Simulation summary

HSE gives Cu2ZnZrSe4 (I-42m) (+1.5% shear strain between [001] and [100]) a calculated smallest direct gap of 1.807 eV. HSEsol predicts that ceria (CeO2) (Fm-3m) (-1.6% biaxial strain in the (001) plane) has a calculated smallest direct gap of 3.801 eV. In the lab, unstrained CeO2 (cubic fluorite, Fm-3m) shows a smallest direct gap of 3.27 eV (powder, UV-vis absorption). GW (G0W0@r2SCAN) predicts that orthorhombic BeSiN2 (Pna21) (+1.6% biaxial strain in the (001) plane, other dimensions held) has a calculated smallest direct gap of 7.215 eV. r²SCAN gives BaAg2SiS2Te2 (C2) (+1.6% biaxial strain in the (001) plane) a calculated smallest direct gap of 1.111 eV. r²SCAN predicts that ordered In0.4Ga0.6N (Imm2) has a calculated smallest direct gap of 0.814 eV. Experimentally, In0.4Ga0.6N (alloy, P63mc) has a band gap of 2.05 eV (film, optical transmission). r2SCAN+SOC gives CsLi2F3 (I4/mmm) a calculated smallest direct gap of 8.316 eV. DD-r2SCANH gives RbCsMgBrCl3 (I4mm) (+2% biaxial strain in the (001) plane) a calculated smallest direct gap of 7.855 eV. HSE12s gives YScAl2N4 (C2/m) (+2.4% biaxial strain in the (010) plane, other dimensions held) a calculated smallest direct gap of 2.755 eV. HSE predicts that beryllium oxide (P4_2/mnm) has a calculated smallest direct gap of 9.081 eV. Experimentally, BeO (P63mc) has a band gap of 10.5 eV (300 K, average over anisotropy). HSE gives zirconium diselenide (P2_1/m) a calculated smallest direct gap of 1.639 eV. Experimentally, ZrSe2 (P-3m1) has a smallest direct gap of 1.61 eV. HSE gives TlZnInI2Br4 (C2) a calculated smallest direct gap of 3.184 eV and a hole mass (harmonic mean over directions) of 0.752 m_e. GGA-PBEsol gives GaBAs2 (R3m) (+0.5% biaxial strain in the (10-10) plane) a calculated smallest direct gap of 0.288 eV. evGW0@r2SCAN predicts that NaAlAsH (P6_3mc) has a calculated smallest direct gap of 4.082 eV. HSE predicts that MgZrTeO6 (P312) (+2% biaxial strain in the (11-20) plane) has a calculated smallest direct gap of 4.372 eV, an energy relative to the unstrained cell of 4.871 meV/atom and a mean in-plane stress, positive in tension of 2.973 GPa. WC gives B20 RuGe (-1% uniaxial strain along [110]) (remark: doubtful: the gap is so narrow that the bands may be crossed or inverted) a calculated smallest direct gap of 0.221 eV. Experiment gives unstrained RuGe (B20 cubic, P213) a band gap of 0.15 eV (ceramic, electrical resistivity). LC-ωPBE gives strontium aluminum niobate (Fm-3m) (+2% biaxial strain in the (111) plane) a calculated smallest direct gap of 9.911 eV.